Compound, Symmetry, Case, Method, Remark, top zone-centre optical mode [1/cm], measured
SrLa2ZrO6, "P2_1/c, #14", -, SevenNet-0+D3(BJ) (machine-learned potential), without LO-TO splitting, 641, -
4H-SiC, -, -1% strain applied along the [11-20] axis, MACE-MPA-0 (machine-learned potential), without LO-TO splitting, 880, "unstrained SiC (3-layer polytype, F-43m): highest zone-centre phonon 795 cm⁻¹ (Raman)"
MoP, P-6m2, -, PBEsol, without LO-TO splitting, 413, "highest zone-centre phonon 409 cm⁻¹ (single crystal, Raman at room temperature)"
wurtzite AlN, "P6_3mc, #186", +1.6% strain applied along the [0001] axis, PBEsol+D3, without LO-TO splitting, 720, "AlN (F-43m): highest zone-centre phonon 646 cm⁻¹ (film, infrared spectroscopic ellipsometry)"